Calculated properties

[PBE] KTiO3 [Pmm2]: density of states within about 0.4 eV of the Fermi level = 0.523 states/eV per atom
[r2SCAN] YScInN3 [P3m1], neutral Y-on-Sc antisite, 24-atom cell, from the pure elements: formation energy = 0.4 eV
[PBEsol] TiRu2NbO8 [Cmmm], neutral O vacancy (next to 1 Nb, 1 Ru and 1 Ti), 24-atom cell, from the pure elements (remark: doubtful): formation energy = 4.5 eV
[LAK] TaNbCN [R3m]: density of states within about 0.4 eV of the Fermi level = 0.279 states/eV per atom
[r2SCAN+rVV10] (110)-oriented TaNbC2 surface [P4/mmm], 4.4-Å-thick slab: work function = 3.3 eV
[HSE06@PBE] W2MoS4Se2 [Cm], ultrathin sheet, 1-layer slab: electron affinity = 3.5 eV
[SCAN] rock-salt CsCl [Fm-3m], (110) surface, 22.5 Å film: ionization energy = 5.8 eV; vs experiment: CsCl (Pm-3m): ionisation energy 7.71 eV (photoelectric threshold)
[PBEsol] rock-salt HfN [Fm-3m]: lattice constant a = 4.507 Å; vs experiment: a = 4.518 Å (fcc)
[GFN1-xTB (tight binding)] W4S7Te [P3m1], Mo dopant on a W site (site 4 of 4), on 1 of 12 sublattice sites: calculated widest gap near the Fermi level = 0.831 eV, calculated gap between filled and empty levels = 0.831 eV
[LDA] (11-20)-oriented InGaSb2 surface [P3m1], 6.8-Å-thick slab (remark: doubtful: it includes the strain energy of another functional's geometry): surface energy = 0.5 J/m²
[PBE0@PBE] (10-10)-oriented YF3 surface [P-3m1], 10.2-Å-thick slab: calculated band gap = 10.0 eV
[PBEsol] TiNbB2 [Amm2], (010) surface, 6.5 Å film: surface energy = 3.8 J/m²
[r2SCAN] (001)-oriented rutile GeO2 surface, 4.3-Å-thick slab: mean distance to the nearest neighbour = 1.777 Å, distance between the film's outermost nuclei = 3.172 Å, shortest distance between two atoms = 1.758 Å
[LDA] Li2NbOsO6 [R-3], Sb substituting for Nb, 1 in 4: density of states within about 0.4 eV of the Fermi level = 0.518 states/eV per atom
[optB88-vdW] GaAlTe2, neutral Ga on the Te site (next to 3 Ga) in a sheet, 36-atom simulation cell, biaxially strained in-plane by -0.8% (remark: doubtful): work function = 4.7 eV
[PBE] (100)-oriented SnSi2 surface [I4/mmm], 8.3-Å-thick slab (remark: doubtful: it includes the strain energy of another functional's geometry): surface energy = 0.7 J/m²
[PBE] In6GaSb [P-6m2], neutral H interstitial, 24-atom cell: largest shift of a host atom = 0.733 Å
[PBEsol] CaCdS2O8 [Amm2], (010) surface, 10.4 Å film: mean distance to the nearest neighbour = 1.621 Å, distance between the film's outermost nuclei = 9.298 Å, shortest distance between two atoms = 1.461 Å
[r2SCAN] Al2TaNbTe8, ultrathin sheet: density of states within about 0.4 eV of the Fermi level = 0.322 states/eV per atom
[PBE+D3(BJ)] W2S3Se [Pm], ultrathin sheet, number of layers: 2 (remark: doubtful): ionization energy = 4.8 eV
[LDA] Cd2SSe [R-3m], neutral native Cd interstitial, 28-atom supercell, elemental reference states (remark: doubtful: it includes the strain energy of another functional's geometry): formation energy = 0.3 eV
[r2SCAN] Hg9Zn9P2S16 [Cm], pair in the close arrangement: calculated widest gap near the Fermi level = 0.539 eV, calculated gap between filled and empty levels = 0.000 eV
[r2SCAN] CsFeS2 [Imm2], neutral O interstitial, 32-atom cell: net spin moment of the cell = 0.000 μB, largest spin moment on one atom = 3.265 μB
[SevenNet-l3i5 (machine-learned potential)] InGaZnO4 [R3m], N dopant on an O site (next to 1 Ga and 3 Zn), on 1 of 16 sublattice sites: substitution energy = 4.3 eV
[r2SCAN+D3(BJ)] WSSe [Cm], ultrathin sheet, 1-layer slab: cleavage energy = 0.4 J/m²
[PBE+D3(BJ)] (100)-oriented Ga6P3Sb2As surface [C2], 6.1-Å-thick slab: electron affinity = 4.5 eV
[PBE] Na3As2PH18 [P-3m1]: calculated band gap = 0.0 eV
[PET-OMat-S+D3(BJ) (machine-learned potential)] Li4Cl3Br [Cmmm], S dopant on a Cl site (site 2 of 2), on 1 of 12 sublattice sites: substitution energy = 2.9 eV
[PBE] ScS, film, in (001) orientation,, thickness of about 8 Å, with substitution of the outermost Sc by Sn: work function = 3.5 eV
[PBEsol] CeCo2Si2 [I4/mmm]: formation energy = -0.8 eV per atom
[PBE0@PBE] zinc-blende ZnS [F-43m], (110) surface, 11.4 Å film: electron affinity = 3.0 eV; vs experiment: electron affinity 3.8 eV ((110) face, photoemission ionisation energy minus band gap)
[PBEsol] AlW2Mo3 [Pm]: mean distance from W to its 8 nearest neighbours = 2.712 Å, mean distance from Al to its 8 nearest neighbours = 2.730 Å